Rb2PbSe2O8 [R-3m], on the lattice of K2PbSe2O8
functional: r2SCAN meta-GGA
remark: without LO-TO splitting
top zone-centre optical mode: 921 cm-1

tetragonal SrCu2Te2 [I4/mmm, no. 139]
functional: r2SCAN meta-GGA
calculated direct band gap: 0.729 eV

β-cristobalite silicon dioxide [I-42d, no. 122]
functional: DFT (PBEsol)
volume per atom: 15.2 Å³/atom
measured: SiO2 (P3221): volume 12.56 Å³/atom (diffraction)

In3Te4 [R-3m], +1.5% uniaxial strain along [1-100]
functional: BEEF-vdW
volume per atom: 33.7 Å³/atom